First-principles data

DFT-PBEsol gives NiAs-type SnIr a volume per atom of 19 Å³ per atom. As measured, SnIr (P63/mmc) has a volume of 19.05 Å³/atom (diffraction).
vdW-DF2 gives In2CuCo2 in I4/mmm (uniaxial [100] strain of +1.2%) a DOS within ~0.2 eV of EF of 0.922 states/eV per atom, a DOS spin polarization near EF of -61.54 % and a largest local magnetic moment (spin contribution) of 1.385 μB.
DFT-r2SCAN predicts that Al5Zn3Sr2 in P-4m2 has a formation enthalpy of -0.3 eV/atom.
LDA (VWN) predicts that CuCe2O4 in I4/mmm has a total magnetic moment per atom of 0.2 μ_B/atom.
DD-r2SCANH gives cubic perovskite NbKO3 (pressurized to 12 GPa) a calculated minimum vertical band gap of 4.172 eV.
DFT-PBEsol gives PdUSb2 in P4/nmm ((001)-plane biaxial strain: +3%) a total magnetic moment per atom of 0.0 μ_B/atom.
PET-OMat-S (machine-learned potential) predicts that Zr2TiV2N5 in R3m (uniaxial [0001] strain of +0.75%) has a strain-induced change in total energy of 0.459 meV per atom and a uniaxial normal stress (compression negative) of 1.925 GPa.
DFT-HSE06 predicts that CdMgLi2Sb2 in P-4m2 (keeping the Li2MgCdBi2 lattice) has an electron effective mass m* of 0.10 m_0.
DFT-HSE06 predicts that Al5Ru2Ti in Pmmm has a volume per atom of 14 Å³ per atom.
GAM gives CsBe2I5 in C2 a lowest zone-centre optic mode frequency (negative when imaginary) of 25.92 1/cm.
DFT-HSE06 gives NiCoTi2Si2 in R3m a volume per atom of 14 Å³ per atom.
OFR2 predicts that Mg2NbZr3C2 in P-6m2 (remark: doubtful: it includes the strain energy of another functional's geometry) has an E_rel (reference: P3m1 ordering, 17% unlike pairs) of -6.862 meV per atom.